Simulation summary

With r2SCAN+rVV10, we obtain for a random alloy of ZrTe0.481Se1.519 (space group P-3m1) a cell volume per atom of 27 A^3/atom.
Calculations on Ba2LaO9Ti3 (space group Cmmm, orthorhombic) with r2SCAN+U yield a cell volume per atom of 13 A^3/atom.
Calculations on PSiZn (space group Cm, monoclinic) with r2SCAN+rVV10 yield a cell volume per atom of 19 A^3/atom.
Calculations on C2MnO6 (space group R-3, rhombohedral) with r2SCAN+U+rVV10 yield a cell volume per atom of 10 A^3/atom. Experimentally, C2MnO6 (C2/c) has a volume of 14.68 Å³/atom (diffraction).
Calculations on Al2OY6 (space group Fm-3m, cubic) with DFT (r2SCAN) yield a cell volume per atom of 24 A^3/atom.
With DFT (r2SCAN), we obtain for a randomly mixed alloy of (Co0.25Ru0.75)2MnSn (space group Fm-3m, cubic) a cell volume per atom of 15 A^3/atom.
Calculations on a randomly mixed alloy of Cr0.5Mn0.5B4 (space group Pnnm, orthorhombic) with DFT (r2SCAN) yield a cell volume per atom of 7 A^3/atom.
With DFT (r2SCAN), we obtain for a randomly mixed alloy of LaRh0.5Pt0.5 (space group Cmcm, orthorhombic) a cell volume per atom of 24 A^3/atom.